{"compound": "W3ZrN4 (tungsten zirconium nitride)", "space_group": "P3m1, No. 156", "method": "PET-OMat-S (machine-learned potential)", "remark": "without LO-TO splitting", "highest phonon wavenumber at q = 0 (without LO–TO splitting) [cm-1]": 673}
{"compound": "byströmite (magnesium antimonate)", "measured": "formation enthalpy -1733 kJ/mol (at 298 K, from the Gibbs energy and entropy)", "method": "DFT-PBEsol", "formation energy from the elements [eV per atom]": -1.88}